Y₂N in R3̄m; rVV10; a 3.524 Å; c lattice constant 35.49 Å; volumetric mass density 5.006 g cm⁻³; ⟨d_NN⟩ 2.443 Å
HfSc₂SrO₆ in P3̄m1; r²SCAN; a 3.596 Å; c lattice constant 12.12 Å; volumetric mass density 5.530 g cm⁻³; ⟨d_NN⟩ 2.077 Å
KLiCu2Br4 in I222, +1% uniaxial strain along [010]; HSE06; a 6.813 Å; cell parameter along the b axis 8.132 Å; c lattice constant 8.548 Å; volumetric mass density 3.456 g cm⁻³; ⟨d_NN⟩ 2.470 Å; shortest center-to-vertex distance in the Cu coordination polyhedron 2.282 Å
wurtzite AlN, +2% [0001] uniaxial strain; r²SCAN; a 3.094 Å; c lattice constant 5.075 Å; volumetric mass density 3.236 g cm⁻³; ⟨d_NN⟩ 1.891 Å; shortest center-to-vertex distance in the N coordination polyhedron 1.891 Å; distance from nitrogen to the furthest atom in its first coordination sphere 1.917 Å; vs lab value: unstrained AlN (2H, P63mc): a = 3.114, c = 4.986 Å; unstrained AlN (wurtzite, P63mc): density = 3.26 g/cm³ (300 K)
Mg2CuGaS4 in I-42m; r²SCAN; a 5.490 Å; c lattice constant 10.91 Å; volumetric mass density 3.132 g cm⁻³; ⟨d_NN⟩ 2.334 Å
Nb₂HfN in P4/nmm, +1% equibiaxial strain in (001); r²SCAN; a 3.309 Å; c lattice constant 11.14 Å; volumetric mass density 10.30 g cm⁻³; ⟨d_NN⟩ 2.319 Å; shortest center-to-vertex distance in the N coordination polyhedron 2.156 Å; distance from nitrogen to the furthest atom in its first coordination sphere 2.341 Å
TlIO₃ in R3m; r²SCAN; a 6.311 Å; c lattice constant 8.067 Å; volumetric mass density 6.790 g cm⁻³; ⟨d_NN⟩ 2.041 Å; average nearest-neighbor distance around I (CN = 3) 1.820 Å; vs lab value: a = 6.344, c = 7.925 Å (298 K, X-ray powder diffraction), density = 6.8 g/cm³ (trigonal)
Si in Ia3̄, 3 GPa; r²SCAN; a 6.577 Å; volumetric mass density 2.623 g cm⁻³; ⟨d_NN⟩ 2.309 Å; shortest center-to-vertex distance in the Si coordination polyhedron 2.309 Å; distance from silicon to the furthest atom in its first coordination sphere 2.366 Å; relative volume change -2.979 %; vs lab value: Si (Si(III), cI16, Ia-3): a = 6.636 Å (metastable phase made under pressure); Si (Si-III (gamma), cubic, Ia-3): density = 2.559 g/cm³ (metastable, after pressure release)